With GFN1-xTB (tight binding), we obtain for titanium monoselenide (TiSe) (P-6m2) an atomic volume of 18.1 Å3/atom. Measurements on TiSe (P63/mmc) find a volume of 17.06 Å³/atom (diffraction).